{"formula": "LiAlPtSn", "sg": "F-43m", "case": "on the lattice of LiMgPtSn", "xc": "LDA", "elastic constant C44 [GPa]": 24.85, "Poisson's ratio (Hill average)": 0.417, "longitudinal speed of sound in a polycrystal [km/s]": 3.705, "transverse speed of sound in a polycrystal [km/s]": 1.399, "elastic Debye temperature [K]": 186.5}
{"formula": "trigonal PbSiCl6", "sg": "P312", "xc": "PBEsol+D3", "elastic constant C44 [GPa]": 1.42}
{"formula": "hexagonal GaSb (gallium antimonide)", "sg": "P63mc", "case": "in the unit cell of InSb", "xc": "PBE+D3", "elastic constant C44 [GPa]": 19.76, "Poisson's ratio (Hill average)": 0.061, "longitudinal speed of sound in a polycrystal [km/s]": 3.256, "transverse speed of sound in a polycrystal [km/s]": 2.226, "elastic Debye temperature [K]": 220.4, "experimental value": "unstrained GaSb (F-43m): longitudinal speed of sound 4.26 km/s (298 K), transverse speed of sound 2.52 km/s; unstrained GaSb (sphalerite, F-43m): Poisson's ratio 0.3; unstrained GaSb (zincblende, F-43m): Debye temperature 266.1 K (from elastic constants, referred to 0 K)"}
{"formula": "RuCu", "sg": "Pm-3m", "case": "on the lattice of RuAl", "xc": "PBEsol", "elastic constant C44 [GPa]": 153.5, "Poisson's ratio (Hill average)": 0.363}
{"formula": "rhombohedral MnWF6", "sg": "R-3", "xc": "PET-OMat-S (machine-learned potential)", "elastic constant C44 [GPa]": 20.86}
{"formula": "trigonal ordered CdSe0.5Te0.5", "sg": "P3m1", "xc": "PET-OMat-S (machine-learned potential)", "elastic constant C44 [GPa]": 12.33}
{"formula": "InGaAlSb3", "sg": "P3m1", "xc": "PBEsol", "elastic constant C44 [GPa]": 20.12, "Poisson's ratio (Hill average)": 0.282, "Vickers hardness (empirical estimate) [GPa]": 3.715, "longitudinal speed of sound in a polycrystal [km/s]": 3.958, "transverse speed of sound in a polycrystal [km/s]": 2.180, "elastic Debye temperature [K]": 230.7}
{"formula": "trigonal TiCrN", "sg": "P3m1", "xc": "PET-OMat-S (machine-learned potential)", "elastic constant C44 [GPa]": 46.83, "Poisson's ratio (Hill average)": 0.302, "longitudinal speed of sound in a polycrystal [km/s]": 7.345, "transverse speed of sound in a polycrystal [km/s]": 3.911, "elastic Debye temperature [K]": 585.9}
{"formula": "HfAgGe", "sg": "I4/mmm", "xc": "PET-MAD-S 1.6 (machine-learned potential)", "elastic constant C44 [GPa]": 41.16, "Poisson's ratio (Hill average)": 0.310, "longitudinal speed of sound in a polycrystal [km/s]": 4.281, "transverse speed of sound in a polycrystal [km/s]": 2.246, "elastic Debye temperature [K]": 285.7}
{"formula": "trigonal InGaAlP3", "sg": "P3m1", "xc": "GFN1-xTB (tight binding)", "elastic constant C44 [GPa]": 29.27}
{"formula": "cubic Mn (manganese)", "sg": "Fm-3m", "xc": "AM05", "elastic constant C44 [GPa]": 198.3, "Poisson's ratio (Hill average)": 0.301, "longitudinal speed of sound in a polycrystal [km/s]": 7.557, "transverse speed of sound in a polycrystal [km/s]": 4.030, "elastic Debye temperature [K]": 616.1, "experimental value": "Mn (A12, I-43m): Poisson's ratio 0.236, transverse speed of sound 3280 m/s; Mn (I-43m): longitudinal speed of sound 5.56 km/s (298 K); Mn (phase not stated): Debye temperature 410 K (low temperature limit)"}
{"formula": "alpha-Ti", "sg": "P63/mmc", "xc": "SevenNet-l3i5 (machine-learned potential)", "elastic constant C44 [GPa]": 23.98, "Poisson's ratio (Hill average)": 0.431, "longitudinal speed of sound in a polycrystal [km/s]": 5.547, "transverse speed of sound in a polycrystal [km/s]": 1.928, "elastic Debye temperature [K]": 252.0, "experimental value": "C44 46.5 GPa (experimental value quoted from Landolt-Börnstein), Poisson's ratio 0.34 (hcp), longitudinal speed of sound 6260 m/s (hcp), transverse speed of sound 3.1 km/s (iodide titanium crystal bar), Debye temperature 415 K (α, A3)"}
{"formula": "cubic Au (gold)", "sg": "Fm-3m", "xc": "optB88-vdW", "elastic constant C44 [GPa]": 27.19, "experimental value": "C44 42 GPa (fcc, 298 K)"}
{"formula": "Ga5P3Sb2", "sg": "R3m", "xc": "PET-MAD-S 1.6+D3(BJ) (machine-learned potential)", "elastic constant C44 [GPa]": 35.79, "Poisson's ratio (Hill average)": 0.251, "Vickers hardness (empirical estimate) [GPa]": 6.007, "longitudinal speed of sound in a polycrystal [km/s]": 4.930, "transverse speed of sound in a polycrystal [km/s]": 2.844, "elastic Debye temperature [K]": 329.9}
{"formula": "trigonal In3Ga2AlSb6", "sg": "P3m1", "xc": "PET-MAD-S 1.6 (machine-learned potential)", "elastic constant C44 [GPa]": 20.91}
{"formula": "Al5P3As2", "sg": "R3m", "xc": "PET-OMat-S (machine-learned potential)", "elastic constant C44 [GPa]": 38.43, "Poisson's ratio (Hill average)": 0.258, "Vickers hardness (empirical estimate) [GPa]": 6.584, "longitudinal speed of sound in a polycrystal [km/s]": 6.828, "transverse speed of sound in a polycrystal [km/s]": 3.902, "elastic Debye temperature [K]": 461.4}
{"formula": "hexagonal CoCu", "sg": "P-6m2", "xc": "PET-OMat-S (machine-learned potential)", "elastic constant C44 [GPa]": 48.78}
{"formula": "half-Heusler NbFeBi", "xc": "r2SCAN", "elastic constant C44 [GPa]": 43.63, "Poisson's ratio (Hill average)": 0.326, "longitudinal speed of sound in a polycrystal [km/s]": 4.747, "transverse speed of sound in a polycrystal [km/s]": 2.413, "elastic Debye temperature [K]": 304.9}
{"formula": "Hg4S3Se", "sg": "P3m1", "xc": "r2SCAN", "remark": "doubtful", "elastic constant C44 [GPa]": 11.99, "Poisson's ratio (Hill average)": 0.387, "longitudinal speed of sound in a polycrystal [km/s]": 3.131, "transverse speed of sound in a polycrystal [km/s]": 1.343, "elastic Debye temperature [K]": 150.8}
{"formula": "hexagonal AgBeSb", "sg": "P63mc", "xc": "PET-MAD-S 1.6 (machine-learned potential)", "elastic constant C44 [GPa]": 16.13, "Poisson's ratio (Hill average)": 0.355, "longitudinal speed of sound in a polycrystal [km/s]": 3.459, "transverse speed of sound in a polycrystal [km/s]": 1.640, "elastic Debye temperature [K]": 202.6}
{"formula": "tetragonal MoRu2Co", "sg": "P4/mmm", "case": "in the unit cell of NbRu2Co", "xc": "MACE-MPA-0 (machine-learned potential)", "elastic constant C44 [GPa]": 149.4, "Poisson's ratio (Hill average)": 0.269, "longitudinal speed of sound in a polycrystal [km/s]": 6.198, "transverse speed of sound in a polycrystal [km/s]": 3.487, "elastic Debye temperature [K]": 479.2}
{"formula": "Zn2HfSnO6", "sg": "R3", "xc": "SevenNet-l3i5 (machine-learned potential)", "elastic constant C44 [GPa]": 65.79, "Poisson's ratio (Hill average)": 0.313, "longitudinal speed of sound in a polycrystal [km/s]": 5.901, "transverse speed of sound in a polycrystal [km/s]": 3.080, "elastic Debye temperature [K]": 450.3}
{"formula": "trigonal CoCuAl3", "sg": "P3m1", "xc": "EAM (force field)", "elastic constant C44 [GPa]": 21.21, "Poisson's ratio (Hill average)": 0.418, "longitudinal speed of sound in a polycrystal [km/s]": 5.074, "transverse speed of sound in a polycrystal [km/s]": 1.907, "elastic Debye temperature [K]": 257.0}
{"formula": "tetragonal Y2GaN3", "sg": "I4/mmm", "xc": "PET-OMat-S (machine-learned potential)", "elastic constant C44 [GPa]": 101.6}
{"formula": "tetragonal ordered SrMo0.5W0.5O4", "sg": "I-4", "xc": "PET-MAD-S 1.6 (machine-learned potential)", "elastic constant C44 [GPa]": 33.07}
{"formula": "rhombohedral Y2ScAlO6", "sg": "R-3", "xc": "SevenNet-l3i5 (machine-learned potential)", "elastic constant C44 [GPa]": 51.48, "Poisson's ratio (Hill average)": 0.291, "longitudinal speed of sound in a polycrystal [km/s]": 6.869, "transverse speed of sound in a polycrystal [km/s]": 3.728, "elastic Debye temperature [K]": 545.8}
{"formula": "trigonal HfW4NbC6", "sg": "P3m1", "xc": "PET-MAD-S 1.6 (machine-learned potential)", "elastic constant C44 [GPa]": 175.5, "Poisson's ratio (Hill average)": 0.296, "longitudinal speed of sound in a polycrystal [km/s]": 5.850, "transverse speed of sound in a polycrystal [km/s]": 3.149, "elastic Debye temperature [K]": 473.0}
{"formula": "tetragonal VGeSi", "sg": "P4mm", "xc": "MACE-MPA-0 (machine-learned potential)", "elastic constant C44 [GPa]": 116.0, "Poisson's ratio (Hill average)": 0.227, "longitudinal speed of sound in a polycrystal [km/s]": 6.689, "transverse speed of sound in a polycrystal [km/s]": 3.975, "elastic Debye temperature [K]": 548.0}
{"formula": "trigonal Ga3SbAs2", "sg": "P3m1", "xc": "PET-OMAD-S (machine-learned potential)", "elastic constant C44 [GPa]": 30.64}
{"formula": "rhombohedral LaAlSc2O6", "sg": "R32", "xc": "MACE-MPA-0 (machine-learned potential)", "elastic constant C44 [GPa]": 37.99, "Poisson's ratio (Hill average)": 0.332, "longitudinal speed of sound in a polycrystal [km/s]": 6.673, "transverse speed of sound in a polycrystal [km/s]": 3.349, "elastic Debye temperature [K]": 479.0}
{"formula": "hexagonal HfCrN2", "sg": "P-6m2", "xc": "PET-OMat-S (machine-learned potential)", "elastic constant C44 [GPa]": 152.6, "Poisson's ratio (Hill average)": 0.273, "longitudinal speed of sound in a polycrystal [km/s]": 6.724, "transverse speed of sound in a polycrystal [km/s]": 3.755, "elastic Debye temperature [K]": 580.3}
{"formula": "trigonal ordered Ga0.75In0.25Sb", "sg": "P3m1", "xc": "PBEsol", "remark": "doubtful", "elastic constant C44 [GPa]": 21.36, "Poisson's ratio (Hill average)": 0.279, "Vickers hardness (empirical estimate) [GPa]": 3.754, "longitudinal speed of sound in a polycrystal [km/s]": 3.801, "transverse speed of sound in a polycrystal [km/s]": 2.106, "elastic Debye temperature [K]": 224.7}